Within r2SCAN meta-GGA, MnO(OH)·H2O (P21) is found to have a maximum local magnetic moment of 3.21 Bohr magnetons, a net magnetization of 0.00 T and an E(lowest non-FM order) − E(FM) of -64 meV per magnetic atom.
Within DFT (PBE), B5Ir2Ta2 (P-6m2) (spin-unpolarized) is found to have a mass per unit volume of 13.72 g/cm3, a cohesive energy (E_coh) of 7.35 eV/atom and a DOS at EF of 0.31 per eV per atom.
Within r2SCAN+rVV10, CsGdHgS3 (Cmcm) is found to have a volume of 28 Å^3/atom.
Lu2O2S (lutetium oxysulfide) (P63/mmc) was studied in r2SCAN meta-GGA, where its calculated smallest direct gap equals 3.38 eV. Measurements on Lu2O2S (P-3m1) find an optical gap of 4.48 eV (at an unstated temperature, by diffuse reflectance, on a powder).
Tl2Ba2Se3 (R-3m) was studied in r2SCAN+rVV10, where its formation energy per atom equals -1.5 eV/atom.
Within DFT (PBE), Cs6STe2 (P42/mnm) is found to have a formation energy per atom of -0.9 eV/atom.
AlMg3Ni2 (Fd-3m) was studied in r2SCAN meta-GGA, where its volume equals 16 Å^3/atom.
CsFe2F6 (Fd-3m) was studied in r2SCAN meta-GGA, where its calculated VBM–CBM gap equals 0.0 eV.
AlAsBeTe (Pca21) was studied in r2SCAN+rVV10, where its modulus of volume elasticity equals 68 GPa, its shear modulus of elasticity equals 43 GPa and its Young's modulus (Y) equals 105 GPa.
OsOCl4 (I4) was studied in DFT (PBE), where its formation energy per atom equals -0.6 eV/atom.
Within r2SCAN+U, Fe5Li4O24P6 (Pc) is found to have a calculated Eg of the Li-free host of 0.12 eV.
CuHgSBr (Pmma) was studied in r2SCAN+D4, where its formation energy per atom equals -0.4 eV/atom.